With PBEsol, we obtain for NbTaC2 (P-6m2) (+1.6% biaxial strain in the (0001) plane) a V/N of 13.2 Å^3/atom. With LDA, we obtain for tetragonal TiSrO3 (I4/mcm) (-1% uniaxial strain along [001]) a V/N of 11.5 Å^3/atom. Experiment gives unstrained TiSrO3 (I4/mcm) a volume of 11.84 Å³/atom (diffraction). With GFN1-xTB (tight binding), we obtain for Ga3InN4 (P3m1) (-3% uniaxial strain along [0001]) a V/N of 13.7 Å^3/atom. With r²SCAN, we obtain for SnSrO3 (Imma) a V/N of 13.3 Å^3/atom. In the lab, SnSrO3 (Pnma) shows a volume of 13.13 Å³/atom (diffraction). With PBEsol+D3, we obtain for Bi2LuO4Cl (P4/mmm) a V/N of 15.7 Å^3/atom. When it is measured, the volume is 16.18 Å³/atom (diffraction). Calculations on PbZnPdRu (P4mm) (-0.8% biaxial strain in the (001) plane) with PET-MAD-S 1.6 (machine-learned potential) yield a V/N of 16.2 Å^3/atom. With PBE, we obtain for InAlGa6P8 (Pm) (+1.6% uniaxial strain along [010]) a V/N of 21.7 Å^3/atom. Calculations on AlBN2 (R3m) with PET-OMat-S (machine-learned potential) yield a V/N of 8.3 Å^3/atom. With PBEsol, we obtain for alpha-Al2O3 (R-3c) a V/N of 8.6 Å^3/atom. Measurements on it find a volume of 8.50 Å³/atom (diffraction). Calculations on TiO2 (P4_2/nmc) with optB88-vdW yield a V/N of 10.0 Å^3/atom. Measurements on TiO2 (P42/mnm) find a volume of 10.41 Å³/atom (diffraction). Calculations on Cs6OCl4 (R-3c) with LDA yield a V/N of 34.4 Å^3/atom. Experiment gives it a volume of 38.18 Å³/atom (diffraction). Calculations on Eu3CoO4 (Pm-3m) with PBE yield a V/N of 14.8 Å^3/atom. Calculations on PbSi2N4 (Cc) with revPBE+D3(BJ) yield a V/N of 11.7 Å^3/atom. With MACE-MPA-0 (machine-learned potential), we obtain for GeSiO4 (C222_1) (+1% biaxial strain in the (001) plane) a V/N of 16.0 Å^3/atom. With PBEsol, we obtain for HfZrSr2O6 (P4/mmm) a V/N of 13.9 Å^3/atom. With PBEsol, we obtain for Sn4SrBa3O12 (Pmm2) (-1.2% uniaxial strain along [100]) a V/N of 13.8 Å^3/atom. With PBE, we obtain for Ga6AlP7 (R3m) a V/N of 20.9 Å^3/atom. With PBEsol, we obtain for ReMoO6 (Pmm2) a V/N of 13.5 Å^3/atom. With PBE, we obtain for cubic ZnTe a V/N of 29.5 Å^3/atom. When ZnTe (F-43m) is measured, the volume is 28.22 Å³/atom (diffraction). With PET-OMat-S+D3(BJ) (machine-learned potential), we obtain for Cs3La3Si2Br4 (Cc) a V/N of 39.8 Å^3/atom. Calculations on Ag2CuSn (Fm-3m) with PBE yield a V/N of 18.5 Å^3/atom. With PBEsol, we obtain for Cd4CuP3 (P-6m2) (at 1 GPa) a V/N of 19.4 Å^3/atom. With SevenNet-l3i5 (machine-learned potential), we obtain for KNbO3 (Amm2) a V/N of 13.7 Å^3/atom. As measured, KNbO3 (Amm2) has a volume of 12.94 Å³/atom (diffraction). With PBE, we obtain for MoW2Ta2 (I4mm) (+3% biaxial strain in the (001) plane) a V/N of 17.4 Å^3/atom. Calculations on B2 NiSi (Pm-3m) with r²SCAN yield a V/N of 11.0 Å^3/atom. Experiment gives NiSi (Pnma) a volume of 12.09 Å³/atom (diffraction). With MACE-MPA-0 (machine-learned potential), we obtain for NiCoFeMn (Pmm2) (-0.8% uniaxial strain along [100]) a V/N of 11.4 Å^3/atom. With LDA, we obtain for Co2TiZrP2 (P-4m2) a V/N of 13.7 Å^3/atom. With r²SCAN, we obtain for Pt2Li (Fd-3m) a V/N of 16.7 Å^3/atom. Experimentally, it has a volume of 18.29 Å³/atom (diffraction). Calculations on Cu2SSe (P-6m2) (at 6 GPa) with PBE yield a V/N of 17.7 Å^3/atom. Calculations on W2MoN3 (Amm2) (-1% biaxial strain in the (001) plane) with PBEsol yield a V/N of 9.9 Å^3/atom. With MACE-MPA-0 (machine-learned potential), we obtain for In2PAs (R3m) a V/N of 28.1 Å^3/atom. With r²SCAN, we obtain for α-MgH2 (P42/mnm) a V/N of 10.0 Å^3/atom. As measured, it has a volume of 10.27 Å³/atom (diffraction).